Calculated properties

Al1 As4 B1 Ga2 (Pm) | DFT (PBEsol) | calculated band gap Eg: 0.18 eV
Y2Ti2O5S2 (I4/mmm), at 4 GPa | HSEsol | calculated band gap Eg: 1.75 eV; vs experiment: Y2Ti2O5S2 (Ruddlesden-Popper type layered perovskite, tetragonal, I4/mmm) at ambient pressure: band gap = 1.9 eV (powder, UV-vis diffuse reflectance spectroscopy)
Fe1 Na1 O6 Sn2 (C2/c), ferromagnetic | DFT (r2SCAN) | calculated band gap Eg: 1.56 eV
Y2Sc2AlN5 (R3m) | DFT-LDA (remark: doubtful: the gap is so narrow that the bands may be crossed or inverted) | calculated band gap Eg: 0.07 eV